Simulation summary

With DFT (r2SCAN), we obtain for CoAl (space group P213) a highest zone-centre vibration of the computed cell of 425.6 cm⁻¹.

In the lab, N2 (Pa-3) shows an optical gap of 8.5 eV (film, 6 K, VUV absorption). With vdW-DF3-opt1, we obtain for N (space group Immm) (at 6 GPa) a computed smallest direct gap of 6.721 eV.

Calculations on Mg3Ag2In (space group P4/mmm) with hybrid DFT (HSE06) (remark: doubtful: it relaxed to a cell whose proportions differ from the given one's by over 8%) yield a density of states within about 0.2 eV of the Fermi level of 0.276 states/eV per atom.

With DFT-PBEsol, we obtain for Al5P4As (space group Imm2) a bulk modulus of 84 GPa.

With DFT (r2SCAN), we obtain for Sr3SeO6 (space group R-3) a formation energy of -2.3 eV per atom.

Calculations on Li2BaTiO4 (space group I-42m) (+1.5% uniaxial strain along [001]) with DFT-PBEsol yield a static dielectric constant of 11.

With DFT (r2SCAN), we obtain for In5NP3As (space group Imm2) (-3% uniaxial strain along [100]) a lattice constant a of 4.096 Å, a lattice constant b of 3.972 Å, a lattice constant c of 28.96 Å, a density of 5.329 g/cm³, a mean distance to the nearest neighbour of 2.452 Å and a shortest distance from N to its first shell of neighbours of 2.253 Å.

With DFT (r2SCAN), we obtain for CuPt-ordered In0.5Al0.5P (space group R3m) (+2% uniaxial strain along [0001]) a volume of 23 Å³ per atom.